DFT results

## Rh4As2P3Te3 (space group R3)
r²SCAN results
volume: 18.3 Å³/atom

## Th2N2Te (space group P-3m1)
r²SCAN results
volume: 22.0 Å³/atom
measured: Th2N2Te (I4/mmm): volume = 21.81 Å³/atom (diffraction)